When Ag substituting for Cu (site 4 of 5) in RuCo4Cu9 (space group P-6m2) (11.1% Ag) is calculated with GGA-PBEsol, the lattice constant a is 2.541 Å, the lattice constant c is 29.41 Å, the mean distance from the doped site to its 12 nearest neighbours is 2.643 Å and the change in volume per atom is 3.877 %.
When a F-on-O substitution (site 2 of 2) in Ba2CaO6Ru (space group I4/m) (1 out of 18) is calculated with GGA-PBEsol (remark: not the ground state), the lattice constant a is 5.862 Å, the lattice constant c is 8.324 Å, the mean distance from the doped site to its nearest neighbour is 2.142 Å and the change in volume per atom is 0.730 %.
When a Si-on-Sb substitution (site 2 of 2) in Al2As3Ga2Sb (space group Cm) (1 out of 6) is calculated with r²SCAN, the lattice constant a is 7.039 Å, the lattice constant b is 4.065 Å, the lattice constant c is 26.91 Å, the mean distance from the doped site to its 4 nearest neighbours is 2.392 Å and the change in volume per atom is -1.312 %.
We ran r²SCAN on a free-standing 2D crystal of MoS3SeW and found that its lattice constant a is 3.219 Å, its lattice constant b is 5.567 Å, its mean distance to the nearest neighbour is 2.423 Å, its height between the outermost atoms is 3.263 Å and its mean distance from S to its 3 nearest neighbours is 2.409 Å.
We ran r²SCAN on a Mg-on-Sc substitution (site 3 of 3) in InN6Sc5 (space group P2/m) (1 out of 10) and found that its lattice constant a is 5.553 Å, its lattice constant b is 3.210 Å, its lattice constant c is 7.814 Å, its mean distance from the doped site to its 6 nearest neighbours is 2.289 Å and its change in volume per atom is -0.592 %.
When Al substituting for Sn in Mg3CdSn2O8 (space group C2/m) (1 in 4) is calculated with r²SCAN, the lattice constant a is 10.58 Å, the lattice constant b is 6.156 Å, the lattice constant c is 6.091 Å, the mean distance from the doped site to its 6 nearest neighbours is 1.970 Å and the change in volume per atom is -3.467 %.
When MoPd8 (space group I4/mmm) is calculated with r²SCAN, the lattice constant a is 8.276 Å, the lattice constant c is 3.922 Å, the density is 11.71 g/cm³, the mean distance to the nearest neighbour is 2.702 Å and the shortest distance between two atoms is 2.684 Å.
We ran HSE on a Pt-on-Ni substitution in Ni2O7Sc2 (space group Fd-3m) (1 out of 8) and found that its lattice constant a is 9.470 Å, its mean distance from the doped site to its 6 nearest neighbours is 1.955 Å and its change in volume per atom is 1.824 %.
When CdHgS2 (space group Pmc21) is calculated with HSE, the lattice constant a is 4.183 Å, the lattice constant b is 7.230 Å, the lattice constant c is 6.808 Å, the density is 6.083 g/cm³, the mean distance to the nearest neighbour is 2.551 Å and the shortest distance between two atoms is 2.547 Å.
When AlBaGa3 (space group I4mm) is calculated with r²SCAN, the lattice constant a is 4.592 Å, the lattice constant c is 10.78 Å, the density is 5.459 g/cm³, the mean distance to the nearest neighbour is 2.819 Å and the shortest distance between two atoms is 2.637 Å.
When a Mg-on-In substitution in AuBaGeIn2 (space group I4mm) (1 out of 10) is calculated with r²SCAN, the lattice constant a is 4.675 Å, the lattice constant c is 11.80 Å, the mean distance from the doped site to its 4 nearest neighbours is 2.835 Å and the change in volume per atom is -0.715 %.
We ran HSE on an Ir-on-Co substitution in tetragonal CoH5Mg2 (1 out of 8) and found that its lattice constant a is 4.421 Å, its lattice constant c is 6.565 Å, its mean distance from the doped site to its 5 nearest neighbours is 1.657 Å and its change in volume per atom is 1.896 %.
When a Ce-on-Zr substitution in K2NiF4-type Ba2O4Zr (1 out of 5) is calculated with GGA-PBEsol, the lattice constant a is 4.225 Å, the lattice constant c is 13.30 Å, the mean distance from the doped site to its 6 nearest neighbours is 2.208 Å and the change in volume per atom is 2.395 %.
We ran r²SCAN on CuF6Zr (space group C2/m) and found that its lattice constant a is 7.776 Å, its lattice constant b is 7.910 Å, its lattice constant c is 5.616 Å, its density is 3.521 g/cm³, its mean distance to the nearest neighbour is 1.944 Å and its β of the conventional cell is 132.8 °.
We ran r²SCAN on Si substituting for Co (6-fold site) in Ti4Co7Ge6 (space group Im-3m) (1 in 14) and found that its lattice constant a is 7.649 Å, its mean distance from the doped site to its 6 nearest neighbours is 2.474 Å and its change in volume per atom is 2.245 %.
We ran r²SCAN on a Pb-on-In substitution in HInO2 (space group P213) (1 out of 8) and found that its lattice constant a is 5.398 Å, its mean distance from the doped site to its 6 nearest neighbours is 2.348 Å and its change in volume per atom is 3.086 %.
We ran r²SCAN on Ag2CaGa2 (space group P4/nmm) and found that its lattice constant a is 4.325 Å and its lattice constant c is 10.98 Å.
We ran r²SCAN on a F-on-O substitution in quadruple perovskite Cu3LaO12Ru4 (1 out of 24) and found that its lattice constant a is 7.471 Å, its mean distance from the doped site to its 3 nearest neighbours is 2.085 Å and its change in volume per atom is 0.837 %.
When an In-on-Zn substitution (next to 4 S) in Mg2S3SeZn2 (space group R3m) (1 out of 8) is calculated with r²SCAN, the lattice constant a is 4.003 Å, the lattice constant c is 38.86 Å, the mean distance from the doped site to its 4 nearest neighbours is 2.600 Å and the change in volume per atom is 2.698 %.
When Zr substituting for Nb in NbMo7 (space group R-3m) (1 in 4) is calculated with r²SCAN, the lattice constant a is 8.969 Å, the lattice constant c is 11.00 Å, the mean distance from the doped site to its 8 nearest neighbours is 2.793 Å and the change in volume per atom is 0.527 %.
We ran r²SCAN on a F-on-O substitution in O3SbTl (space group R-3) (1 out of 18) and found that its lattice constant a is 5.433 Å, its lattice constant c is 21.79 Å and its change in volume per atom is 0.630 %.
We ran r²SCAN on Cd substituting for Ga (12-fold site) in YGa3 (space group R-3m) (1 in 36) and found that its lattice constant a is 6.268 Å, its lattice constant c is 20.36 Å, its mean distance from the doped site to its 12 nearest neighbours is 3.026 Å and its change in volume per atom is 0.656 %.
We ran r²SCAN on a Rb-on-Cs substitution in CsNO2 (space group P3121) (1 out of 9) and found that its lattice constant a is 5.906 Å, its lattice constant c is 7.868 Å, its mean distance from the doped site to its 10 nearest neighbours is 3.213 Å and its change in volume per atom is -1.479 %.
We ran r²SCAN on CaAu4Al8Si (space group P4mm) and found that its lattice constant a is 4.219 Å and its lattice constant c is 14.56 Å.
When tetradymite-type Sb2SeTe2 is calculated with r2SCAN+D3(BJ), the lattice constant a is 4.200 Å and the lattice constant c is 30.53 Å. Experimentally, it has a = 4.178, c = 29.896 Å (rhombohedral tetradymite, 300 K, hexagonal setting, powder XRD).
When a N-on-Se substitution in B1 PbSe (1 out of 16) is calculated with r²SCAN, the lattice constant a is 6.140 Å, the mean distance from the doped site to its 6 nearest neighbours is 2.822 Å and the change in volume per atom is -1.810 %.
We ran r2SCAN+D3(BJ) on S2Se4Sn2Ta (space group C2/m) and found that its lattice constant a is 13.84 Å, its lattice constant b is 3.643 Å, its lattice constant c is 8.939 Å, its density is 6.045 g/cm³, its mean distance to the nearest neighbour is 2.579 Å and its β of the conventional cell is 103.3 °.
We ran r²SCAN on Au12Ge (space group Im-3) and found that its lattice constant a is 7.748 Å.
We ran r²SCAN on a Hf-on-Ta substitution (next to 2 Nb, 2 Ta and 4 W) in NbTa2W5 (space group P2/m) (25% Hf doping) and found that its lattice constant a is 2.807 Å, its lattice constant b is 9.092 Å, its lattice constant c is 5.310 Å, its mean distance from the doped site to its 8 nearest neighbours is 2.816 Å and its change in volume per atom is 0.953 %.
When a Se-on-Sb substitution in Al4As3Sb (space group I-42m) (1 out of 4) is calculated with r²SCAN, the lattice constant a is 5.790 Å, the lattice constant c is 11.46 Å, the mean distance from the doped site to its 4 nearest neighbours is 2.583 Å and the change in volume per atom is -1.604 %.
When RuCuAl3 (space group I4mm) is calculated with r²SCAN, the lattice constant a is 3.122 Å, the lattice constant c is 13.87 Å, the density is 6.032 g/cm³, the mean distance to the nearest neighbour is 2.555 Å and the shortest distance between two atoms is 2.538 Å.
When a Mg-on-Bi substitution (next to 6 Te) in Bi3STe2 (space group P-3m1) (1 out of 18) is calculated with r2SCAN+rVV10, the lattice constant a is 4.298 Å, the lattice constant c is 23.77 Å, the mean distance from the doped site to its 6 nearest neighbours is 2.998 Å and the change in volume per atom is -1.226 %.